Computed values

formula & symmetry & case & theory & remark & result & expt. \\
\hline
BaPbO2 & Pma2 & +3% uniaxial strain along [100], other dimensions held & HSE06@PBE & - & calculated electronic band gap 2.46 eV & - \\
NdB6 & Pm-3m & - & DFT-PBE & not the ground state & ΔE_f -0.47 eV atom⁻¹ & formation enthalpy = -327 kJ/mol (at 298 K) \\
CoVSi & Amm2 & under biaxial strain of +3% in the (001) plane & DFT-PBEsol & - & volume 11.9 Å³ per atom & unstrained CoVSi (Pnma): volume = 12.23 Å³/atom (293 K, diffraction) \\
1T-SnS2 & - & under biaxial strain of +3% in the (0001) plane & r²SCAN+D3(BJ) & - & elastic strain energy 19.09 meV per atom; average in-plane stress (tensile positive) 4.321 GPa & - \\
PbSn2SiO8 & I-4m2 & - & MACE-MPA-0 (machine-learned potential) & without LO-TO splitting & ω_max(Γ) 867 cm⁻¹ & - \\
hexagonal LiO & P63/mmc & +1% uniaxial strain along [11-20] & DFT-PBE & - & calculated lowest direct bandgap 2.252 eV & unstrained LiO (P63/mmc): optical gap = 3.0 eV (powder, 295 K, UV/Vis diffuse reflectance) \\
ordered In0.5Sc0.5N & P3m1 & - & SevenNet-0 (machine-learned potential) & - & compression modulus 132 GPa & - \\
monoclinic ZrLi2O3 & - & under biaxial strain of -0.5% in the (001) plane & DFT-PBE & - & elastic strain energy 0.365 meV per atom; average in-plane stress (tensile positive) -1.067 GPa & - \\
ZrPt2NiSi4 & Pm & -1.2% uniaxial strain along [001] & DFT-PBEsol & - & volume 15.2 Å³ per atom & - \\
CuCo2Ti & P3m1 & - & DFT-PBEsol & - & volume 11.9 Å³ per atom & - \\
CoNiSi4 & P4/mmm & -3.6% biaxial strain in the (001) plane & revPBE & - & electronic DOS in a window of about ±0.2 eV centered on the Fermi energy 0.179 states/eV per atom; elastic strain energy 23.13 meV per atom; average in-plane stress (tensile positive) -8.007 GPa & - \\
TiWAl6 & P4/mmm & - & DFT (LDA) & - & DOS(E_F) 0.384 states/eV per atom & - \\
Hf4N3 & I4/mmm & - & SevenNet-0 (machine-learned potential) & - & volume 13.3 Å³ per atom & - \\
Hf5CN4 & R-3m & - & PET-OMAD-S (machine-learned potential) & - & elastic stiffness c44 198.3 GPa; VRH Poisson's ratio 0.239; longitudinal wave velocity of the polycrystalline aggregate 5.869 km s⁻¹; aggregate shear-wave velocity V_S 3.438 km s⁻¹; θ_D from elastic constants 502.1 K & - \\
Zr2LaNaO6 & Pmma & under biaxial strain of +2.4% in the (010) plane & DFT (r2SCAN) & - & first-shell O bond distance (max.) 2.408 Å; strain along the (010) plane normal -1.446 % & - \\
ordered Mg0.5Zn0.5O & R3m & - & DFT-PBE & - & volume 12.3 Å³ per atom & - \\